Zn<sub>5</sub>(ClO<sub>4</sub>)(NO<sub>3</sub>)<sub>9</sub> [No. 1] by r2SCAN+rVV10 → bulk modulus B 14 GPa
rock-salt lithium chloride [No. 225] by PBE → bulk modulus B 32 GPa [experiment: bulk modulus 31.8 GPa (single crystal, 295 K, single-crystal elastic constants)]
CsSiBS4 [I-4] by r²SCAN → ΔE<sub>f</sub> -0.96 eV atom⁻¹
PdCu<sub>6</sub>Zn [No. 123] by r²SCAN → mean atomic volume 12.1 Å^3/atom
Li<sub>2</sub>SnSe<sub>3</sub> [No. 44] by r2SCAN+rVV10 → net magnetic moment μ 0.00 Bohr magnetons per atom
cobaltic oxide (Co<sub>2</sub>O<sub>3</sub>) [No. 6] by r2SCAN+U → mean atomic volume 9.7 Å^3/atom
Sr<sub>12</sub>(O<sub>2</sub>)<sub>13</sub> [No. 2] by r²SCAN → net magnetic moment μ 0.00 Bohr magnetons per atom
Ti<sub>2</sub>Mn<sub>2</sub>AlC<sub>3</sub> [No. 194] by r²SCAN → largest atom-resolved magnetic moment 2.07 μB, μ_0M_s 0.00 T, abs((N_↑ − N_↓)/(N_↑ + N_↓)) at E<sub>F</sub> 0.0 %, energy by which FM order is favored over the best competing order -38 meV per magnetic atom
NaCo3O6 [Cm] by PBEsol → mean atomic volume 11.3 Å^3/atom
strontium gallium tantalate (Sr<sub>2</sub>GaTaO<sub>6</sub>) [No. 148] by HSE06 → mean atomic volume 12.2 Å^3/atom [experiment: Sr2GaTaO6 (I4/m): volume 12.27 Å³/atom (298 K, diffraction)]
Cs<sub>2</sub>NaAcI<sub>6</sub> [No. 14] by r2SCAN+rVV10 → ΔE<sub>f</sub> -1.75 eV atom⁻¹
chromium(II,III) oxide (Cr<sub>3</sub>O<sub>4</sub>) [No. 2] by HSE06 → computed VBM–CBM gap 3.99 eV